rev-vdW-DF2 gives 1T-HfSe<sub>2</sub> (P-3m1) (-1.5% equibiaxial strain in (0001)) (remark: doubtful: the gap is so narrow that the bands may be inverted) an electron effective mass of 0.38 m_e.
Stillinger-Weber (force field) gives ordered Hg<sub>0.25</sub>Zn<sub>0.75</sub>S (Pm) (+2% equibiaxial strain in (010)) an atomic volume of 21.4 A^3/atom.
r2SCAN+D4 predicts that In<sub>3</sub>P<sub>2</sub>As (I-4m2) has a lowest zone-centre optic mode frequency (negative when imaginary) of 56.82 cm-1.
PBE predicts that ordered Hf<sub>0.25</sub>Zr<sub>0.25</sub>Ti<sub>0.5</sub>N (Pmmm) (+0.8% equibiaxial strain in (010)) has an atomic volume of 11.0 A^3/atom.
PBEsol predicts that SnWO5 (Pm) has a unit cell dimension a of 3.794 Å, a lattice parameter b of 3.778 Å, a unit cell dimension c of 6.730 Å, a mass density of 6.650 g/cm3, an average nearest-neighbor distance of 1.898 Å and a conventional unit cell angle β of 98.00 degrees.
r2SCAN+rVV10 predicts that LiMnO<sub>2</sub> (R3m) (remark: not the ground state; doubtful: it includes the strain energy of another functional's geometry) has a formation energy from the elements of -2.10 eV/atom. In experiments on LiMnO2 (Pmmn), the formation enthalpy is -839.4 kJ/mol, or -2.175 eV/atom (powder, 300 K).
r2SCAN+rVV10 predicts that TaMoPt<sub>2</sub>Se<sub>8</sub> (P-6m2) (-0.8% strain applied along the [1-100] axis) has a unit cell dimension a of 3.438 Å, a unit cell dimension c of 25.08 Å, a mass density of 8.360 g/cm3, an average nearest-neighbor distance of 2.548 Å, a distance from selenium to the closest atom in its first coordination shell of 2.500 Å and a distance from Se to its farthest first-shell neighbor of 2.594 Å.
MACE-MPA-0+D3(BJ) (machine-learned potential) gives Sc3In2N5 (R-3m) a lowest zone-centre optic mode frequency (negative when imaginary) of 78.96 cm-1.
PET-MAD-S 1.6 (machine-learned potential) gives Pb<sub>3</sub>HfSn<sub>2</sub>S<sub>9</sub> (Cmmm) (remark: without LO-TO splitting) a highest-frequency Γ mode without LO–TO splitting of 433 cm-1.
PET-OMAD-S (machine-learned potential) gives ordered MgSn<sub>0.25</sub>Ge<sub>0.25</sub>Si<sub>0.5</sub>N<sub>2</sub> (P1) (remark: without LO-TO splitting) a highest-frequency Γ mode without LO–TO splitting of 836 cm-1.
PBEsol gives AlBN<sub>2</sub> (Pmc2<sub>1</sub>) (+3% uniaxial deformation along [100], cell otherwise fixed) a theoretical band gap of 4.22 eV.
PBE gives LaSi<sub>2</sub>NbO<sub>8</sub> (I-4m2) (+1.5% equibiaxial strain in (001)) a unit cell dimension a of 7.050 Å, a unit cell dimension c of 5.984 Å, a mass density of 4.645 g/cm3, an average nearest-neighbor distance of 1.761 Å, a distance from lanthanum to the closest atom in its first coordination shell of 2.388 Å and a distance from La to its farthest first-shell neighbor of 2.459 Å.